Computed values

BeCd2S3 (space group P3m1); M06-SX; theoretical direct band gap 2.623 eV
orthorhombic CN (space group Pnnm); HSE06 hybrid DFT; theoretical direct band gap 6.068 eV
tetragonal RbCdAs (space group P4/nmm); HSE06 hybrid DFT; theoretical direct band gap 0.937 eV
Sr3S2Te (space group P-3m1), on the lattice of Ba3S2Te; r2SCAN meta-GGA; theoretical direct band gap 2.463 eV
thortveitite (scandium disilicate), ε_[001] = -0.5%, uniaxial; mTASK; theoretical direct band gap 6.371 eV
Zn5SSe4 (space group I-4m2); HSE03; theoretical direct band gap 2.359 eV; vs expt.: ZnS0.2Se0.8 (P63mc): band gap 2.84 eV (nanostructure, UV-vis absorption edge)
monoclinic Ag2VPO6 (space group C2/m); HSE06 hybrid DFT; theoretical direct band gap 3.335 eV
cubic cadmium selenide (space group F-43m); DFT (PBEsol); theoretical direct band gap 0.445 eV; vs expt.: band gap 1.7 eV (zincblende, 300 K)
orthorhombic GaAl2As3 (space group C2221); SCAN; theoretical direct band gap 1.726 eV
rhombohedral BaBi2ZrO6 (space group R-3), at a pressure of 4.5 GPa; HSE06 hybrid DFT; theoretical direct band gap 3.910 eV
rhombohedral Sb2Se2Te (space group R-3m); r2SCANh; theoretical direct band gap 0.661 eV
orthorhombic CdPb2S3 (space group Immm), same cell size and shape as MgPb2S3; LAK; theoretical direct band gap 1.836 eV
tetragonal Al5P2As3 (space group I-4m2), at a pressure of 3 GPa; r2SCAN+D4; theoretical direct band gap 1.828 eV
trigonal Zn6S3SeTe2 (space group P3m1); DFT (PBEsol); theoretical direct band gap 0.217 eV
hexagonal MgZnSSe (space group P63mc), at a pressure of 4 GPa; HSE06 hybrid DFT; theoretical direct band gap 3.371 eV
BSi2As (space group I-42d), +1.5% biaxial strain in the (001) plane; HSE06 hybrid DFT; theoretical direct band gap 0.605 eV; ΔE vs. the undeformed cell 5.268 meV/atom; mean biaxial stress (tension positive) 3.412 GPa
Sr2YAgSe4 (space group P2/m), at 8 GPa; DFT-LDA; theoretical direct band gap 0.944 eV
rhombohedral LiIn2BiI6 (space group R3); HSE06 hybrid DFT; theoretical direct band gap 2.331 eV
monoclinic K2Cd2OSe2 (space group C2/m), -1.5% isotropic strain within the (010) plane; HSE06 hybrid DFT; theoretical direct band gap 2.404 eV; ΔE vs. the undeformed cell 2.023 meV/atom; mean biaxial stress (tension positive) -0.851 GPa
trigonal GaAlBAs3 (space group P3m1), +3% isotropic strain within the (0001) plane; HSE06 hybrid DFT; theoretical direct band gap 0.762 eV
triclinic CaCd2Al2Se6 (space group P1), same cell size and shape as CaMg2Al2Se6; HSE06 hybrid DFT; theoretical direct band gap 2.713 eV
chalcopyrite copper aluminum telluride; r2SCAN+SOC; theoretical direct band gap 1.507 eV; vs expt.: band gap 2.06 eV (approximate)
orthorhombic CsRbLi4BiSb (space group Pmm2), at a pressure of 2 GPa; evGW@r2SCAN; theoretical direct band gap 1.889 eV
orthorhombic Al3AsSb2 (space group Imm2), at a pressure of 1.5 GPa; PBE0; theoretical direct band gap 2.445 eV